Simulation summary

Task: estimate the DFT (PBEsol) result for tetragonal Ta₂Mn₃Al (space group P4/mmm).
Answer: magnetization M 0.28 μ_B/atom

Q: What does TM give for orthorhombic Ru₂Pt₄CoCu (space group C222)?
A: The magnetization M is 0.31 μ_B/atom.

Task: estimate the DFT (PBEsol) result for RuCuAl (space group Imma) (-0.5% uniaxial strain along [001]).
Answer: magnetization M 0.16 μ_B/atom

Q: What does HSE06 hybrid DFT give for rhombohedral Sc₃Ag₃VSe₈ (space group R-3m)?
A: The magnetization M is 0.11 μ_B/atom.

Q: What does TASK give for Fe₂AlB₂ MAB phase?
A: The magnetization M is 0.63 μ_B/atom.
In experiments on it, the saturation moment per atom is 0.48 μB (2 K, saturation magnetisation).

Q: What does r2SCAN meta-GGA give for tetrataenite (NiFe) (uniaxially strained by +3% along [100]) (remark: not the ground state)?
A: The magnetization M is 0.05 μ_B/atom.
When unstrained Fe0.5Ni0.5 (alloy, Fm-3m) is measured, the saturation moment per atom is 1.65 μB (magnetisation).

Q: What does BEEF-vdW give for cubic CuFe₂Si (space group Fm-3m)?
A: The magnetization M is 0.64 μ_B/atom.

Task: estimate the DFT (PBEsol) result for orthorhombic PtCoAl (space group Pnma).
Answer: magnetization M 0.34 μ_B/atom

Q: What does r2SCAN meta-GGA give for Pt2Co5Cu (space group Cmmm)?
A: The magnetization M is 1.30 μ_B/atom.

Task: estimate the HSE06 hybrid DFT result for Cs2NaMnH6 (space group P-3m1) (+3% biaxial strain in the (0001) plane, other dimensions held).
Answer: magnetization M 0.20 μ_B/atom

Task: estimate the DFT-LDA result for ReCo2Ge (space group Fm-3m).
Answer: magnetization M 0.42 μ_B/atom

Q: What does r2SCAN meta-GGA give for tetragonal MnNi₃Co₃Pt (space group P4mm)?
A: The magnetization M is 1.47 μ_B/atom.